First-principles data

B1 MgSe by GW (G0W0 from PBE) → calculated smallest direct gap 3.684 eV [observed: MgSe (zincblende, F-43m): band gap 4.0 eV]
tetragonal CsSb₄F₁₃ (space group I4̄) by r²SCAN → energy of formation -2.59 eV per atom
rhombohedral Co₃RhSi₄ (space group R3), biaxial ε∥ = +2.4%, (0001) plane by GFN1-xTB (tight binding) → energy relative to the unstrained cell 9.631 meV/atom, mean in-plane stress, positive in tension 5.017 GPa
hexagonal Ir₅Ce (space group P6/mmm), at a pressure of 15 GPa by r²SCAN → change in volume -5.057 %
Sc3Al2N5 (space group C2/m), -0.75% uniaxial strain along [100] by GGA-PBEsol → lattice constant a 9.998 Å, lattice constant b 3.049 Å, lattice constant c 7.484 Å, density 4.286 g/cm³, mean distance to the nearest neighbour 2.110 Å, shortest distance from Al to its first shell of neighbours 2.079 Å
rhombohedral Ni₃CrNa₄O₈ (space group R3̄m) by r²SCAN → largest spin moment on one atom 2.250 μB
orthorhombic ZnSn₅O₆ (space group Pmm2) by PBE+D3(BJ) → energy of formation -1.30 eV per atom
TiSiC2 (space group P63mc) by PET-MAD-S 1.6+D3(BJ) (machine-learned potential) (remark: without LO-TO splitting) → top optical phonon 850 cm⁻¹
trigonal ordered In₀.₅Ga₀.₂₅Al₀.₂₅N (space group P3m1), ε_[0001] = -2.4%, uniaxial by GGA-PBEsol → volume 13.0 Å³ per atom
Sr2SnZrO6 (space group Pmm2) by GGA-PBEsol → lattice constant a 4.107 Å, lattice constant b 8.155 Å, lattice constant c 4.117 Å, density 5.795 g/cm³, mean distance to the nearest neighbour 2.186 Å, shortest distance from Sn to its first shell of neighbours 2.018 Å
monoclinic GaInO₃ (space group Cm) by GGA-PBEsol → mean electron mass 0.18 electron masses
VO₂(R), AFM stacking of FM (101) layers by LDA+U → largest spin moment on one atom 0.945 μB
rhombohedral Al₂NP (space group R3m) by GGA-PBEsol (remark: without LO-TO splitting) → top optical phonon 639 cm⁻¹
tetragonal Nb₂Se₅ (space group I4/mmm), at a pressure of 6 GPa by GGA-PBEsol → density of states within about 0.2 eV of the Fermi level 0.706 states/eV per atom
tetragonal ScSbO₄ (space group I4̄) by r²SCAN → elastic constant C33 21.68 GPa, elastic constant C44 2.17 GPa, Poisson's ratio (Hill average) 0.217, longitudinal speed of sound in a polycrystal 2.489 km/s, transverse speed of sound in a polycrystal 1.497 km/s, elastic Debye temperature 165.1 K
33R-SiC, ε_[112̄0] = -1.5%, uniaxial by r²SCAN → volume 10.2 Å³ per atom [observed: unstrained SiC (P3m1): volume 10.34 Å³/atom (diffraction)]
ReNi2Si (space group Fm-3m), on the lattice of MnNi2Si by rSCAN (remark: doubtful) → net moment 0.26 μB per atom
Si3CGe2 (space group P3m1), -3% biaxial strain in the (0001) plane by PW91 → calculated band gap 0.00 eV
Pd3AuCu4 (space group Pmm2), -3% uniaxial strain along [001], other dimensions held by GGA-PBEsol (remark: doubtful: the k-mesh, or the interpolation on it, may be too coarse) → density of states within about 0.2 eV of the Fermi level 0.409 states/eV per atom
tetragonal FeMo (space group P4/mmm) by GGA-PBE → density of states within about 0.2 eV of the Fermi level 0.823 states/eV per atom, spin polarisation near the Fermi level -15.28 %, largest spin moment on one atom 2.593 μB
NaInS2 (space group Pna21) by r²SCAN → volume 27.0 Å³ per atom [observed: NaInS2 (R-3m): volume 20.76 Å³/atom (diffraction)]
tetragonal ZnPbTe₂ (space group I4/mcm), at a pressure of 2 GPa by GGA-PBEsol → volume 26.2 Å³ per atom
rutile TiO₂, biaxial ε∥ = +1%, (001) plane by GFN1-xTB (tight binding) → volume 9.4 Å³ per atom [observed: unstrained TiO2 (P42/mnm): volume 10.41 Å³/atom (diffraction)]
monoclinic Pb₆SSe₂Te₃ (space group C2), biaxial ε∥ = +2.4%, (100) plane by GGA-PBE → lattice constant a 7.663 Å, lattice constant b 13.93 Å, lattice constant c 7.984 Å, density 7.535 g/cm³, mean distance to the nearest neighbour 3.012 Å, shortest distance from Pb to its first shell of neighbours 2.852 Å
ZrHfO4 (space group Pnc2), on the lattice of ZrTiO4 by GGA-PBEsol (remark: without LO-TO splitting) → top optical phonon 807 cm⁻¹
cubic BiSnCa₆N₂ (space group Fm3̄m) by GGA-PBEsol (remark: without LO-TO splitting) → top optical phonon 393 cm⁻¹
rock-salt PbS, ε_[111] = +2.4%, uniaxial by GGA-PBE → lattice constant a 6.025 Å, density 7.270 g/cm³, mean distance to the nearest neighbour 3.013 Å, shortest distance from S to its first shell of neighbours 3.013 Å, longest distance from S to its first shell of neighbours 3.013 Å, mean transverse strain -0.773 % [observed: unstrained PbS (Fm-3m): density 7.57 g/cm³ (295.55 K, synthetic); unstrained PbS (cubic, Fm-3m): a = 5.936 Å (299 K)]
tetragonal ordered Sn₀.₂₅Ge₀.₇₅ (space group P4̄m2) by optB88-vdW → volume 27.3 Å³ per atom
orthorhombic ordered Ge₀.₅Si₀.₅O₂ (space group Cmmm), ε_[001] = -2%, uniaxial by GW (G0W0 from PBE) → calculated smallest direct gap 5.631 eV
TlTe (space group I4/mcm), +2% biaxial strain in the (100) plane, other dimensions held by GGA-PBE → mean distance to the nearest neighbour 3.308 Å, shortest distance from Tl to its first shell of neighbours 3.529 Å, longest distance from Tl to its first shell of neighbours 3.849 Å
CdCrB3O7 (space group Cmme) by PBE+U → largest spin moment on one atom 2.950 μB
hexagonal PdMn₃ (space group P6̄m2) by revPBE (remark: doubtful) → density of states within about 0.2 eV of the Fermi level 1.276 states/eV per atom, mean Fermi velocity 2.497 10⁵ m/s, spin polarisation near the Fermi level 6.36 %, largest spin moment on one atom 1.043 μB